DFT results

When a 2D slab of Se2Sn (bilayer, parallel stacking, Se above subsurface Se) is calculated with PBE+D3(BJ), the calculated band gap is 0.6 eV. We ran PBE+D3(BJ) on a 2D slab of MoSSe (remark: doubtful) and found that its electron affinity is 3.6 eV. We ran GGA-PBEsol on ordered Hf0.25Ti0.25Zr0.5N [Pmm2] ((1,1) superlattice) and found that its density of states within about 0.4 eV of the Fermi level is 0.290 states/eV per atom. We ran optB88-vdW on Zr2SSe3 [P-3m1] (remark: doubtful: it includes the strain energy of another functional's geometry) and found that its formation energy is -1.4 eV per atom. When Ga3AlN2P2 [Cm] is calculated with DFT-LDA (remark: doubtful: it includes the strain energy of another functional's geometry), the formation energy is -0.5 eV per atom. When AsGa3PSb [Pmm2] ((1,1) superlattice) is calculated with PBEsol+D3(BJ), the hole mass (harmonic mean over directions) is 0.088 m_e. We ran GGA-PBE on TaNbPSbS2 [Pm] (2 + 2 superlattice) and found that its volume is 20 Å³ per atom. We ran GW (G0W0@PBE) on O4SnTi [I-4m2] ((1,1) superlattice) and found that its calculated band gap is 4.1 eV. We ran PET-OMat-S (machine-learned potential) on 2H-AgCoO2 [P6_3/mmc] and found that its volume is 11 Å³ per atom. We ran PBE+D3(BJ) on a 2D slab of HfSe2 (two monolayers stacked with a 180° twist, selenium above hafnium) and found that its lattice constant a is 3.727 Å, its mean distance to the nearest neighbour is 2.673 Å, its height between the outermost atoms is 9.371 Å and its spacing of the two layers' centres is 6.198 Å. When AlAsS2Se2 [P-4] is calculated with PET-MAD-S 1.6+D3(BJ) (machine-learned potential), the formation energy is -0.5 eV per atom. When a 2D slab of MoSe2 (two monolayers stacked with a 180° twist, selenium above molybdenum) is calculated with vdW-DF, the calculated band gap is 1.2 eV. Measurements on CoFeNiPt (alloy, Fm-3m) find a saturation moment per atom of 1.452 μB (50 K, isothermal magnetization). We ran GGA-PBE on CoFeNiPt [P4/mmm] and found that its net magnetic moment is 1.4 μB per atom. When a 2D slab of SSeW (bilayer, 180° twist, S above a hollow site) is calculated with HSE06@PBE (remark: doubtful), the ionization potential is 4.5 eV. When CaRbTe3Y [Cmcm] is calculated with MACE-MPA-0 (machine-learned potential), the bulk modulus is 14 GPa. When ordered ZnTe0.25Se0.25S0.5 [P-4m2] ((1,1) superlattice) is calculated with PET-OMAD-S+D3(BJ) (machine-learned potential), the formation energy is -0.6 eV per atom. When FeW [Pm-3m] ((1,1) superlattice) is calculated with GGA-PBEsol, the formation energy is 0.2 eV per atom. When AuSb2Sn2 [Aea2] ((1,1) superlattice) is calculated with GGA-PBE, the volume is 27 Å³ per atom. When a sheet of MoSTe (two layers, parallel, Te over S) is calculated with PBE+D3(BJ) (remark: doubtful), the electron affinity is 5.9 eV. When CdHgTe2 [P2] (2 + 2 superlattice) is calculated with PET-OMAD-S (machine-learned potential), the volume is 30 Å³ per atom. When AlBIn2N4 [P3m1] ((1,1) superlattice) is calculated with r2SCAN meta-GGA (remark: doubtful: it includes the strain energy of another functional's geometry), the formation energy is -0.3 eV per atom. We ran rev-vdW-DF2 on a sheet of MoTe2 (two layers, parallel, Te over Te) and found that its electron affinity is 4.0 eV. Measurements on S2Ti (P-3m1) find a band gap of 0.3 eV (CdI2 type, single crystal). We ran SCAN on 1T-S2Ti and found that its calculated band gap is 0.2 eV. We ran GGA-PBEsol on CoGe2NiSi2 [R3m] ((4,4) superlattice) and found that its volume is 14 Å³ per atom. We ran PET-MAD-S 1.6 (machine-learned potential) on ordered PdGe0.5Si0.5 [Pmc2_1] and found that its shear modulus (Hill average) is 56.91 GPa, its Young's modulus (Hill average) is 149.4 GPa and its highest zone-centre vibration of the computed cell is 334.0 cm⁻¹. When CoGeNiSi [Pm] ((2,2) superlattice) is calculated with DFT-LDA, the calculated band gap is 0.0 eV. When HfLaO6RbZr [Cm] ((1,1) superlattice) is calculated with SevenNet-0 (machine-learned potential), the highest zone-centre vibration of the computed cell is 732.8 cm⁻¹. We ran GGA-PBEsol on HfTiSi2 [Pmc21] (3 + 3 superlattice) and found that its volume is 16 Å³ per atom. We ran r2SCAN meta-GGA on ordered CsSnI0.5Br2Cl0.5 [P4/mmm] ((2,2) superlattice) and found that its formation energy is -1.4 eV per atom. We ran GGA-PBEsol on CNNbTa [P3m1] ((3,3) superlattice) and found that its formation energy is -0.8 eV per atom. When Ba2F2IBr [P4mm] (1 + 1 superlattice) is calculated with GGA-PBE, the density is 5.027 g/cm³, the mean distance to the nearest neighbour is 2.959 Å, the lattice constant a is 4.565 Å, the mean distance from I to its 18 nearest neighbours is 4.034 Å and the mean distance from Br to its 18 nearest neighbours is 3.928 Å. We ran PBE+D3(BJ) on VGeSe4 [P-3m1] (1 + 1 superlattice) (remark: doubtful: the average over energy may be far from the value at the Fermi level itself, and can even change the other way) and found that its density of states within about 0.4 eV of the Fermi level is 0.503 states/eV per atom.